Simulation summary

Calculations on Cr substituting for Ta in TaMoSi2C4 (P3m1) (1 in 4) with DFT (PBEsol) yield a DOS near E<sub>F</sub> (about ±0.4 eV) of 0.369 states/eV per atom, a spin polarisation in the vicinity of the Fermi level of 1.90 %, a net μ<sub>spin</sub> per cell of 0.851 Bohr magnetons and a largest local spin magnetic moment μ<sub>spin</sub> of 0.466 Bohr magnetons.

Calculations on tetragonal W<sub>4</sub>Co<sub>8</sub>NiPt<sub>3</sub> (I4/mmm) with DFT (PBEsol) yield an E<sub>form</sub> of -0.1 eV atom⁻¹.

With DFT (r2SCAN), we obtain for the (100) surface of YRhAu2 (I-4m2) (10.4 Å film) a surface energy σ of 1.4 J/m2.

Calculations on a neutral Pt-on-Rh antisite in Ca3Pt2Rh2Ge4 (Immm) (33-atom cell) with r2SCAN+D3(BJ)-ATM yield a DOS near E<sub>F</sub> (about ±0.4 eV) of 0.379 states/eV per atom.

With HISS, we obtain for monoclinic LuPd<sub>3</sub>Au (Cm) a calculated VBM–CBM gap of 0.0 eV.

With DFT (PBEsol), we obtain for a tetragonal MgZr<sub>3</sub>N<sub>4</sub>(100) slab (I4/mmm) (6.8-Å-thick slab) a DOS near E<sub>F</sub> (about ±0.2 eV) of 0.175 states/eV per atom.

Calculations on a tetragonal SrTe<sub>2</sub>(100) slab (I4/mcm) (10.4-Å-thick slab) with r2SCAN+SOC yield a calculated min. direct gap of 1.399 eV.

Calculations on RuCo5Ni (R3m) with PET-OMat-S (machine-learned potential) yield an E<sub>form</sub> of 0.1 eV atom⁻¹.

With hybrid DFT (HSE06), we obtain for a calcium substitutional on barium (site 1 of 2) in rhombohedral Ba<sub>4</sub>La<sub>3</sub>YTe<sub>8</sub> (R-3m) (1 of 8 replaced) an energy of substitution of 0.9 eV.

With PBEsol+DMFT, we obtain for tetragonal Ti<sub>4</sub>CrWGa<sub>4</sub> (P4/m) a maximum long-time d-shell magnetic moment in the paramagnetic phase of 3.814 Bohr magnetons and a maximum short-time (τ = 0) d-shell moment of 3.995 Bohr magnetons.

With HISS, we obtain for orthorhombic HfNbTi<sub>2</sub>O<sub>8</sub> (Pmm2) a DOS near E<sub>F</sub> (about ±0.4 eV) of 0.197 states/eV per atom.

With hybrid DFT (HSE06), we obtain for a tetragonal Nb<sub>2</sub>Co<sub>2</sub>In(100) slab (P4/mbm) (10.5-Å-thick slab) a vacuum work function of 4.0 eV.

With hybrid DFT (HSE06), we obtain for monoclinic Mn<sub>6</sub>Fe<sub>3</sub>Co<sub>2</sub>Ni (Cm) (remark: doubtful: it includes the strain energy of another functional's geometry) an alloy formation enthalpy from the Cm parent compounds Mn<sub>2</sub>FeNi and Mn<sub>2</sub>FeCo of 0.177 meV/atom.

With DFT (r2SCAN), we obtain for an orthorhombic La<sub>2</sub>AgAs(001) slab (Cmcm) (8.8-Å-thick slab) an avg. NN distance r<sub>NN</sub> of 2.960 Å, a height difference between the highest and lowest nuclei in the film of 6.224 Å and a smallest interatomic separation of 2.910 Å.

Calculations on a nickel substitutional on cobalt (next to 4 Co, 4 Cu and 4 Fe) in tetragonal Fe<sub>2</sub>Co<sub>3</sub>Cu<sub>3</sub> (P-4m2) (16.7% Ni-doped) with MS2 yield a DOS near E<sub>F</sub> (about ±0.4 eV) of 0.590 states/eV per atom, a spin polarisation in the vicinity of the Fermi level of -49.83 %, a net μ<sub>spin</sub> per cell of 20.78 Bohr magnetons and a largest local spin magnetic moment μ<sub>spin</sub> of 2.826 Bohr magnetons.

Calculations on a monoclinic Y<sub>2</sub>LuScO<sub>6</sub>(010) slab (P2<sub>1</sub>/c) (10.9-Å-thick slab) with hybrid DFT (HSE06) yield an electron affinity (EA) of 1.7 eV.

With MACE-MPA-0+D3(BJ) (machine-learned potential), we obtain for YTeBr (Pmmn) a lowest zone-center optical phonon frequency (negative if imaginary) of 47.11 1/cm.

Calculations on a monoclinic HfSnO<sub>4</sub>(010) slab (P2/c) (11.5-Å-thick slab) with hybrid DFT (HSE06) yield an IP of 8.1 eV.

With HSE12s, we obtain for a tetragonal YNi<sub>4</sub>Sn<sub>6</sub>(001) slab (I-42m) (13.9-Å-thick slab) (remark: doubtful: it includes the strain energy of another functional's geometry) a surface energy σ of 0.7 J/m2.

Calculations on tetragonal Hg<sub>2</sub>Mo<sub>2</sub>NiIr<sub>3</sub> (I4mm) with DFT (PBEsol) yield a bulk elastic modulus of 224 GPa.

With DFT-LDA, we obtain for an aluminum substitutional on tellurium (site 1 of 5) in rhombohedral Ga<sub>7</sub>Te<sub>10</sub> (R32) (1 of 20 replaced) a calculated maximum gap around the Fermi energy of 0.453 eV and a calculated gap between the highest occupied and lowest unoccupied levels of 0.000 eV.

Calculations on a platinum substitutional on iron (next to 8 Fe) in monoclinic Fe<sub>5</sub>Al (C2/m) (1 of 20 replaced) with DFT (PBEsol) yield a DOS near E<sub>F</sub> (about ±0.4 eV) of 0.991 states/eV per atom, a spin polarisation in the vicinity of the Fermi level of -23.29 %, a net μ<sub>spin</sub> per cell of 39.62 Bohr magnetons and a largest local spin magnetic moment μ<sub>spin</sub> of 2.292 Bohr magnetons.

With r2SCAN+SOC, we obtain for a tetragonal LaPdGeN(100) slab (P4/nmm) (5.9-Å-thick slab) a vacuum work function of 3.0 eV.

With r2SCAN+rVV10, we obtain for a tetragonal ZrCoPt<sub>2</sub>(100) slab (I4/mmm) (7.8-Å-thick slab) a DOS near E<sub>F</sub> (about ±0.2 eV) of 0.676 states/eV per atom, a spin polarisation in the vicinity of the Fermi level of -23.93 % and a largest local spin magnetic moment μ<sub>spin</sub> of 2.122 Bohr magnetons.

Calculations on an iodine substitutional on selenium in tetragonal LiAgGa<sub>2</sub>Se<sub>4</sub> (I-4) (1 of 20 replaced) with DFT (r2SCAN) yield a calculated maximum gap around the Fermi energy of 1.624 eV and a calculated gap between the highest occupied and lowest unoccupied levels of 0.000 eV. When undoped Li0.5Ag0.5GaSe2 (alloy, I-42d) is measured, the band gap is 2.2 eV.

Calculations on K2Ag2GeSe4 (Fddd) with hybrid DFT (HSE06) yield a calculated min. direct gap of 2.136 eV.

With DFT (PBEsol), we obtain for the (001) surface of VNi3 (Pmmn) (8.7 Å film) a DOS near E<sub>F</sub> (about ±0.2 eV) of 0.959 states/eV per atom.

With hybrid DFT (HSE06), we obtain for orthorhombic Fe<sub>5</sub>Ag<sub>4</sub>Ni (Pmmm) (remark: doubtful: it includes the strain energy of another functional's geometry) an E<sub>form</sub> of 0.3 eV atom⁻¹.

With MS-B86bl, we obtain for tetragonal Mg<sub>4</sub>PdAl (I422) an E<sub>form</sub> of -0.3 eV atom⁻¹.

With HSE06+D3(BJ), we obtain for a gallium substitutional on germanium (next to 2 S and 4 Se) in monoclinic Sn<sub>2</sub>Ge<sub>2</sub>SSe<sub>7</sub> (Pm) (1 of 4 replaced) a calculated maximum gap around the Fermi energy of 0.285 eV and a calculated gap between the highest occupied and lowest unoccupied levels of 0.000 eV.

With DFT (PBEsol), we obtain for a gold substitutional on tin in D019 Ti<sub>3</sub>Sn (P6<sub>3</sub>/mmc) (1 of 6 replaced) an energy of substitution of 0.4 eV.

With DFT (PBEsol), we obtain for a neutral chlorine vacancy defect in tetragonal Na<sub>2</sub>H<sub>4</sub>AlO<sub>4</sub>Cl (P4/nmm) (48-atom host supercell, chemical potentials taken from the elemental phases) an E<sub>f</sub> of 4.2 eV.